Calculations on Ir2GaSn in P-6m2 with SCAN+rVV10 yield a formation energy of -0.20 eV atom⁻¹.

With r²SCAN, we obtain for Hf2Zr2C2SeS in P-6m2 (3 + 3 superlattice) a formation energy of -1.47 eV atom⁻¹.

Calculations on InBAl4P2Sb4 in Pmm2 (1 + 1 superlattice) with PET-OMat-S (machine-learned potential) yield a formation energy of -0.04 eV atom⁻¹.

Calculations on Cs2NiRhS4 in P2/m (3 + 3 superlattice) with r²SCAN yield a density of states within about 0.4 eV of the Fermi energy of 0.291 states/eV per atom, a spin polarization near the Fermi level of 87.68 % and a maximum site-projected spin moment of 0.967 Bohr magnetons.

With rSCAN, we obtain for MoCoNi2 in P4/mmm (remark: doubtful: it includes the strain energy of another functional's geometry) a formation energy of 0.13 eV atom⁻¹.

Calculations on Mo3WTe2S2Se4 in Pm (2 + 2 superlattice) with rev-vdW-DF2 yield a conduction-band effective mass of 0.67 m0.

With PBEsol+DMFT, we obtain for body-centered cubic titanium a maximum long-time d-shell magnetic moment in the paramagnetic phase of 0.375 Bohr magnetons, a largest equal-time local magnetic moment of any d shell of 1.723 Bohr magnetons and a quasiparticle mass renormalization of 1.324.

With r²SCAN, we obtain for InCu5 in P-3m1 a formation energy of 0.22 eV atom⁻¹.

Calculations on Ca2Co2SnSi in P21/m (2 + 2 superlattice) with GGA-PBEsol yield a cell volume per atom of 19.6 Å³ per atom.

Calculations on Ti4NiPt in P4/mmm (1 + 1 superlattice) with EV93 yield a density of states within about 0.4 eV of the Fermi energy of 0.811 states/eV per atom.

With r²SCAN, we obtain for AgGaSe2 in P-4m2 a formation energy of -0.51 eV atom⁻¹. In the lab, AgGaSe2 (I-42d) shows a formation enthalpy of -239.4 kJ/mol, or -0.6203 eV/atom (298 K, EMF).

Calculations on a freestanding sheet of VSe2H (two layers, turned 180°, Se over Se) with HISS yield a calculated E_g^dir of 2.783 eV.

Calculations on MnFe6Pt in Pmm2 with GGA-PBEsol yield a density of states within about 0.4 eV of the Fermi energy of 1.045 states/eV per atom, a spin polarization near the Fermi level of 11.27 % and a maximum site-projected spin moment of 2.652 Bohr magnetons.

Calculations on ScRh2NiB in P4/mmm with SevenNet-0 (machine-learned potential) yield a formation energy of -0.71 eV atom⁻¹.

With MACE-MPA-0 (machine-learned potential), we obtain for Co2V2Se3S3 in Pm (1 + 1 superlattice) a B_0 of 64 GPa.

With rMS-RPBEl, we obtain for TiPtIn in P63/mmc a density of states within about 0.4 eV of the Fermi energy of 0.687 states/eV per atom.

With HSE, we obtain for HfMn4Zn in F-43m a density of states within about 0.4 eV of the Fermi energy of 0.722 states/eV per atom.

With vdW-DF2, we obtain for TiGaRuIr in P3m1 (3 + 3 superlattice) (remark: doubtful: it includes the strain energy of another functional's geometry) a formation energy of -0.51 eV atom⁻¹.

With r²SCAN, we obtain for tiemannite (mercury selenide) (remark: doubtful) a cell volume per atom of 29.7 Å³ per atom. In the lab, HgSe (F-43m) shows a volume of 28.07 Å³/atom (diffraction).

Calculations on MgZr2In in P4/mmm with BLYP yield a density of states within about 0.4 eV of the Fermi energy of 0.855 states/eV per atom.

Calculations on SrCaAg2P2 in P-3m1 with HSE yield a calculated electronic band gap of 0.90 eV.

With HSE, we obtain for zeta-Nb4C3 a cell volume per atom of 12.3 Å³ per atom.

With r²SCAN, we obtain for Ga2Te3 (gallium(III) telluride) in I41md a harmonic mean of the directional hole effective masses of 0.347 m0 and a median ħω of optical transitions of 4.494 eV. As measured, Ga2Te3 (α, cubic, F-43m) has a hole mass of 0.23 m_e.

Calculations on TiRhCu4 in F-43m with WC yield a cell volume per atom of 12.4 Å³ per atom.